Compound & Symmetry & Case & Functional & Remark & Result & experiment \\
\hline
SnCd2GeO6 & #146 & under an applied pressure of 16 GPa & GGA-PBE & - & change in volume -8.121 % & - \\
tetragonal perovskite ZrSrO3 & - & -2% uniaxial strain parallel to [110] & MACE-MPA-0 (machine-learned potential) & - & energy relative to the unstrained cell 4.159 meV/atom; uniaxial stress, positive in tension -4.665 GPa & - \\
In2PAs & P-4m2 & +2% uniaxial strain along [001], other dimensions held & GFN1-xTB (tight binding) & - & energy relative to the unstrained cell 2.593 meV/atom; uniaxial stress, positive in tension 1.508 GPa & - \\
Sn2Mg2SiO8 & #12 & - & GGA-PBE & - & mean distance from the Si site to its 6 nearest neighbours 1.886 Å & - \\
ZnCd2S3 & #156 & - & HSE06@PBE & - & computed smallest direct gap 2.080 eV & - \\
CuNiTi & #107 & +2% axial strain along [110] at fixed cross-section & LDA & - & computed band gap 0.00 eV & - \\
Pb2Cd4S5Te & #156 & - & PET-MAD-S 1.6+D3(BJ) (machine-learned potential) & - & volume 29.1 Å³/atom & - \\
rock salt AgCl & #225 & -1.5% (110) biaxial strain & PBE+D3(BJ) & - & volume 21.0 Å³/atom & unstrained AgCl (Fm-3m): volume = 21.33 Å³/atom (diffraction) \\
LiNa4F5 & #139 & +2% biaxial strain parallel to (001), zero out-of-plane strain & GGA-PBE & - & energy relative to the unstrained cell 3.207 meV/atom; mean in-plane stress, positive in tension 1.983 GPa & - \\
PdSb2 & C2/c & - & PET-OMat-S (machine-learned potential) & - & shear modulus (Hill average) 18.06 GPa; Young's modulus (Hill average) 47.28 GPa; Poisson's ratio (Hill average) 0.309; longitudinal speed of sound in a polycrystal 2.997 km/s; transverse speed of sound in a polycrystal 1.575 km/s; elastic Debye temperature 175.6 K & - \\
AlCu2Ti & #123 & - & LDA & without LO-TO splitting & highest zone-center phonon frequency 355 cm-1 & - \\
WSiC2 & #156 & +2.25% biaxial strain parallel to (0001), zero out-of-plane strain & GGA-PBE & - & density of states within about 0.2 eV of the Fermi level 0.256 states/eV per atom; mean Fermi velocity 4.660 10⁵ m/s; energy relative to the unstrained cell 18.57 meV/atom; mean in-plane stress, positive in tension 10.80 GPa & - \\
GeSb2Te4 & #119 & - & GGA-PBEsol & - & volume 30.7 Å³/atom & - \\
ZrHf3N4 & #65 & lattice parameters set to Hf3TiN4 values & GGA-PBEsol & - & elastic Debye temperature 564.1 K & - \\
Sb2S3 & - & atomically thin sheet & GGA-PBE & - & mean distance to the nearest neighbour 2.728 Å; height between the outermost atoms 6.521 Å; lattice constant a 3.924 Å; mean distance from the S site to its first shell of neighbours 2.795 Å & - \\
MoW3Si8 & #10 & +2.4% uniaxial strain parallel to [001] & GGA-PBEsol & - & computed band gap 0.00 eV & - \\